DFT results

At the RS-DDH level, Cs2K2SSe (R3m) shows a theoretical bandgap energy of 3.81 eV.
According to PBEsol, Hf3BN2 (Immm) has a lowest optical-branch frequency at the BZ center (negative for an imaginary mode) of 126.8 cm⁻¹.
According to PBEsol, BeZn3Te4 (P-43m) (+1.5% biaxial strain in the (111) plane) has an average volume per atom of 27.0 Å³/atom.
According to PBEsol, Ti2HfCN2 (Imm2) has a bulk resistivity at room temperature of 15.8 micro-ohm cm.
At the SCAN+rVV10 level, Ca2ZnTe3 (P-3m1, No. 164) shows a formation energy per atom of -1.20 eV per atom.
According to r²SCAN, Nb3MoRu2 (Cmmm, No. 65) ((001) in-plane biaxial strain of +1.5%, no out-of-plane cell relaxation) has a mean distance to the closest neighbouring atom of 2.763 Å, a minimum first-shell coordination distance d_min of Nb of 2.749 Å and a maximum distance from Nb to its first-shell neighbors of 3.194 Å.
According to TM, PdB4 (R-3m, No. 166) has a theoretical bandgap energy of 0.00 eV.
According to HSE06, SrCaCu2Ga2 (P-3m1) has an average volume per atom of 22.7 Å³/atom.
At the r²SCAN level, Zn3PdAg (C2/c) (at 5 GPa) (remark: without LO-TO splitting) shows a highest optical phonon frequency at Γ of 226 cm⁻¹.
According to HSE06, LiAu (P4/nmm, No. 129) (m/n superlattice, m = 2, n = 2) has a theoretical bandgap energy of 0.00 eV.
At the PBEsol+D3(BJ) level, η-AuSn4 (Ccce, No. 68) (+1.6% uniaxial strain parallel to [001]) shows an average volume per atom of 24.0 Å³/atom. Measurements on unstrained AuSn4 (Aea2) find a volume of 24.84 Å³/atom (diffraction).
According to DD-r2SCANH, ScGaAl2N4 (R3m, No. 160) has a theoretical smallest direct gap of 4.393 eV.
At the r²SCAN level, Mg2NBr (R-3m, No. 166) shows a lowest optical-branch frequency at the BZ center (negative for an imaginary mode) of 73.40 cm⁻¹, a lattice thermal conductivity at 300 K, averaged over x, y and z of 6.421 W m-1 K-1, a lattice thermal conductivity κ_⊥ (normal to c) at 300 K of 7.726 W m-1 K-1 and a lattice thermal conductivity (κ_xx + κ_yy + κ_zz)/3 at 300 K with one isotope per element of 6.526 W m-1 K-1.
According to PET-MAD-S 1.6 (machine-learned potential), CsNaH2I4 (I422, No. 97) has a formation energy per atom of -0.88 eV per atom.
At the TM level, NaGaSe2 (I4/mcm, No. 140) shows an electron effective mass m* of 0.34 m₀.
At the optPBE-vdW level, Ba2CuZn (R3m) shows an average volume per atom of 37.6 Å³/atom.
According to r²SCAN, CsInO2 (R3m) (remark: doubtful: two programs disagree under PBEsol) has a lattice thermal conductivity at 300 K, averaged over x, y and z of 6.970 W m-1 K-1, a κ_L along the c axis at 300 K of 4.710 W m-1 K-1 and a lattice thermal conductivity (κ_xx + κ_yy + κ_zz)/3 at 300 K with one isotope per element of 6.972 W m-1 K-1.
At the HSEsol level, Ca2CuIn (P4/mmm, No. 123) (cell parameters taken from Ca2AgIn) (remark: doubtful) shows a ⟨v_F⟩ of 4.825 10⁵ m/s.
At the optB86b-vdW level, Mg2Pd (I4/mmm) (on the lattice of Ti2Pd) shows a density of states within about 0.2 eV of the Fermi energy of 0.335 states/eV per atom and a ⟨v_F⟩ of 8.451 10⁵ m/s.
According to SCAN+rVV10, Zr4GaSnN2 (P-6m2, No. 187) has a density of states within about 0.2 eV of the Fermi energy of 0.434 states/eV per atom.
According to r2SCAN+D3(BJ), ScAs3Se4Te2 (Cm) (on the lattice of ScSb3Se4Te2) (remark: without LO-TO splitting) has a highest optical phonon frequency at Γ of 262 cm⁻¹.
According to TASK, Na2InAlSe4 (I-4, No. 82) has an electron effective mass m* of 0.51 m₀.
At the HSE06+D3 level, Sc2SSe2 (R-3m, No. 166) shows an average volume per atom of 23.3 Å³/atom.
At the PET-OMat-S (machine-learned potential) level, AgMgInS3 (Cm, No. 8) shows a formation energy per atom of -0.76 eV per atom.